Computed values

Crystal	Space group	System	lab value	Method	Cell volume per atom [Å^3/atom]
AuFeY2	P4/mmm, no. 123	-	-	SevenNet-0 (machine-learned potential)	22
Cd3MgSe3Te	Pmm2, no. 25	under biaxial strain of +1% in the (001) plane	-	PET-OMAD-S (machine-learned potential)	23
Zr2FeRh	P4/mmm	-	-	r2SCAN	17
Cu4SSb4Se3Te4	Pm, no. 6	under biaxial strain of -1% in the (001) plane	-	r2SCAN+D3(BJ)	25
CaCdSr4	P4/mmm, no. 123	-	-	r2SCAN+D3(BJ)	45
Fe3GaN	Cmcm, no. 63	under biaxial strain of +1.5% in the (001) plane	-	r2SCAN	11
CHg2LaOs2	P4/mmm, no. 123	-	-	r2SCAN	18
SrCuSF	P4/nmm	-3.6% uniaxial strain along [001]	unstrained SrCuSF (P4/nmm): volume 16.94 Å³/atom (diffraction)	PBEsol	16